Calculated properties

r²SCAN run on ScNiGa5 (P4/mmm), (113) surface, no spin finished: electron work function = 4.20 eV
r²SCAN run on CdGaAlTe4 (I-4, no. 82) finished: rigidity modulus = 18 GPa, Young's modulus = 44 GPa
r²SCAN run on CaYRh4 (F-43m) finished: rigidity modulus = 62 GPa, Young's modulus = 163 GPa
PBEsol+DMFT at 600 K with a fixed double counting, paramagnetic run on CoIn4 (Im-3m, no. 229) finished: charge gap of the paramagnetic DMFT solution = 0.0 eV, DMFT mass enhancement 1/Z = 1.33, Sommerfeld coefficient γ per formula unit from DMFT = 14.5 mJ/(mol K²), largest DMFT instantaneous local moment m_inst along the spin quantisation axis = 1.42 μB, largest dynamically screened local magnetic moment along a single axis in the paramagnetic phase (DMFT) = 0.36 μB
r2SCAN+rVV10 run on GaAl4Sb5 (Imm2, no. 44) finished: V/N = 29.0 Å³/atom
GGA-PBEsol run on Ti2Re (I4/mmm, no. 139) finished: rigidity modulus = 45 GPa, Young's modulus = 123 GPa
r2SCAN+rVV10 run on wurtzite cadmium selenide finished: formation energy = -0.73 eV/atom; vs experimental value: formation enthalpy -0.7483 eV/atom (298 K, third-law analysis of optical vapour pressures and published emf data)
GGA-PBEsol run on PbZrO4 (I41/a, no. 88) finished: formation energy = -2.16 eV/atom
HSE run on Al5As3Se3 (Pmm2, no. 25) finished: computed minimum vertical gap between the valence and conduction bands = 2.03 eV
HSE run on corundum-type gallium(III) oxide finished: computed E_g = 4.64 eV; vs experimental value: band gap 5.1 eV (α, corundum)
r²SCAN run on TiVGaN (P63mc), (10-10) surface finished: surface energy = 1.65 J m⁻²
r²SCAN run on LaCo4B (P6/mmm, no. 191), (10-11) slab finished: surface energy = 1.72 J m⁻²